First-principles data

Cs6Br5Cl in P-62m, hexagonal by DFT-r2SCAN → theoretical density 3.571 g cm⁻³, average nearest-neighbor distance 3.593 Å, a-axis length 8.664 Å, cell parameter along the c axis 8.817 Å, average distance between Cl and its 6 nearest neighbours 3.557 Å, average distance between Br and its 6 nearest neighbours 3.649 Å
TiSe2 (titanium diselenide) in P42/mnm, tetragonal by DFT-r2SCAN → mean atomic volume 22.7 Å³ per atom [experimental value: TiSe2 (P-3m1): volume 21.80 Å³/atom (diffraction)]
SrIrZn2 in R3m by DFT (LDA) → theoretical energy gap 0.00 eV
Be2Si2P3As in C2, monoclinic by DFT-r2SCAN → reciprocal of the direction-averaged inverse hole effective mass 0.284 mₑ, Hill shear modulus 73.32 GPa, isotropic Young's modulus in the Voigt–Reuss–Hill (VRH) scheme 175.3 GPa, Voigt-Reuss-Hill Poisson ratio ν_VRH 0.195, polycrystalline longitudinal sound velocity 8.146 km/s
CuAg in P-6m2 by SevenNet-0 (machine-learned potential) → mean atomic volume 15.2 Å³ per atom
Ta2Mo2CN in P-3m1 by DFT-HSE06 (remark: without LO-TO splitting) → highest Γ-point phonon frequency 698 cm⁻¹
SrBaSTe in R3m, rhombohedral by optPBE-vdW → lowest Γ-point phonon frequency excluding acoustic modes (imaginary reported as negative) 77.82 cm⁻¹
Ni5SiAs in P4/mmm by DFT-PBEsol → single-crystal elastic constant C33 254.7 GPa, single-crystal elastic constant C44 109.1 GPa, Voigt-Reuss-Hill Poisson ratio ν_VRH 0.336, polycrystalline longitudinal sound velocity 6.125 km/s, aggregate shear-wave velocity VS 3.047 km/s, ΘD (elastic) 451.3 K
zinc blende cadmium telluride in F-43m, cubic, +4.5% shear strain between [001] and [110] by PET-OMat-S (machine-learned potential) → lowest Γ-point phonon frequency excluding acoustic modes (imaginary reported as negative) 127.6 cm⁻¹
Mo4W2Nb3 in P-3m1, trigonal by SCAN → theoretical energy gap 0.00 eV
GeSc2Se4 in R3m, rhombohedral by TM (remark: doubtful: it includes the strain energy of another functional's geometry) → formation energy per atom -1.26 eV/atom
SbS2 in C2/m, monoclinic by DD-r2SCANH → theoretical min. direct gap 1.328 eV
L12 PtCo3 by DFT-r2SCAN → DOS within ~0.2 eV of EF 0.681 states/eV per atom, mean Fermi velocity ⟨vF⟩ 4.158 10⁵ m/s, spin polarization near the Fermi level -73.69 %, maximum local spin moment 2.080 Bohr magnetons
Al2Zn3Y in P6/mmm, hexagonal by DFT-r2SCAN → formation energy per atom -0.27 eV/atom
Na3KH2O2Cl2 in Pm, monoclinic by r2SCAN+D3(BJ) (remark: doubtful: it includes the strain energy of another functional's geometry) → formation energy per atom -1.74 eV/atom
Al2In2La in I4/mmm, tetragonal by HSE12s → DOS within ~0.4 eV of EF 0.426 states/eV per atom, maximum zone-centre phonon frequency ω_max of the modelled cell 255.6 cm⁻¹
B20 nickel monosilicide, -1.2% uniaxial strain along [001] by PET-MAD-S 1.6 (machine-learned potential) → lowest Γ-point phonon frequency excluding acoustic modes (imaginary reported as negative) 92.97 cm⁻¹
AlB2-type ZrB2 in P6/mmm, +1% biaxial strain in the (10-10) plane by vdW-DF-cx → mean atomic volume 10.4 Å³ per atom [experimental value: unstrained ZrB2 (P6/mmm): volume 10.18 Å³/atom (diffraction)]
rock salt lanthanum monoxide by DFT-r2SCAN → DOS within ~0.2 eV of EF 0.501 states/eV per atom, mean Fermi velocity ⟨vF⟩ 7.090 10⁵ m/s, orientationally averaged unscreened plasma frequency 6.680 eV, (ρλ)_avg over directions 8.739 10⁻¹⁶ Ω m²
WTaN2 in Pmn21, orthorhombic by DFT-PBEsol → formation energy per atom -0.52 eV/atom
ZnHg2STe2 in Cm, monoclinic by rVV10 (remark: doubtful: it includes the strain energy of another functional's geometry) → formation energy per atom -0.22 eV/atom
InAl5As3Sb3 in P3m1 by DFT-HSE06 → theoretical energy gap 1.04 eV
Rb2KPdCl4F2 in C2/m by DFT-HSE06 → DOS within ~0.4 eV of EF 0.273 states/eV per atom
Na2SiSeO6 in R3, rhombohedral, +1.5% biaxial strain in the (11-20) plane by PET-OMat-S (machine-learned potential) → strain energy 2.740 meV per atom, mean in-plane stress (negative in compression) 2.612 GPa